Al4P2AsSb (space group Amm2), -0.75% biaxial strain in the (001) plane by rSCAN => calculated lowest direct bandgap 0.914 eV
Ba2BiTaO6 (space group R-3), +1% biaxial strain in the (10-10) plane by r²SCAN (remark: doubtful: the cells may differ in a second way, such as a distortion that only some of them made, so their differences needn't come from the stated change) => calculated lowest direct bandgap 2.857 eV; vs experiment: Ba2BiTaO6 (R-3): band gap = 3.2 eV (film, 40 nm, optical absorption)
RbAuO2 (space group C2/m) by HSE => calculated lowest direct bandgap 3.397 eV, median optical transition energy 8.322 eV
In2Ga2PSbAs2 (space group Pm) by HSE03+SOC => calculated lowest direct bandgap 0.240 eV
Ag2TiCl6 (space group R-3) by HSE => calculated lowest direct bandgap 2.831 eV
1T-hafnium(IV) selenide, -1% uniaxial strain parallel to [11$\bar{2}$0] by HSE06+D3(BJ) => calculated lowest direct bandgap 2.131 eV; vs experiment: unstrained HfSe2 (1T, P-3m1): smallest direct gap = 2.02 eV (reflectivity)
MgGeSe$_2$ (space group R$\bar{3}$m) by HSE => calculated lowest direct bandgap 1.544 eV
Al$_3$GaP$_3$Sb (space group Cm), -1% uniaxial strain parallel to [010] by HSE => calculated lowest direct bandgap 0.960 eV, strain-induced change in total energy 0.869 meV per atom, uniaxial stress (tension positive) -1.245 GPa